DFT results

GdLiOS [P4/nmm], +0.5% isotropic strain within the (001) plane by DFT (PBE) -> maximum site-projected spin moment 6.771 μB, strain energy 0.317 meV atom⁻¹, avg. in-plane stress (+ = tension) 0.824 GPa
GeSn2Te3 [P-3m1] by DFT (PBE) -> heat of formation -0.2 eV per atom
ordered In0.5Al0.5P0.5Sb0.5 [Pmm2] by PBE+D3(BJ) -> calculated band gap Eg 0.2 eV
O2Ti (anatase), -2.4% isotropic strain within the (001) plane by Buckingham (force field) -> mean atomic volume 11 A^3/atom; vs experiment: unstrained O2Ti (I41/amd): volume 11.35 Å³/atom (298 K, diffraction)
F10FeGa2Mn [C2/m], -1.5% isotropic strain within the (001) plane by DFT (PBE) -> maximum site-projected spin moment 4.072 μB, avg. in-plane stress (+ = tension) -1.738 GPa
ordered Ga0.625Al0.375Se0.75S0.25 [P3m1], +2% isotropic strain within the (0001) plane by SevenNet-0+D3(BJ) (machine-learned potential) -> strain energy 5.517 meV atom⁻¹, avg. in-plane stress (+ = tension) 1.815 GPa
O6TiV3 [R3m] by DFT (PBE) -> mean atomic volume 20 A^3/atom
Au2Be [I4/mmm] by DFT (PBEsol) -> mean atomic volume 14 A^3/atom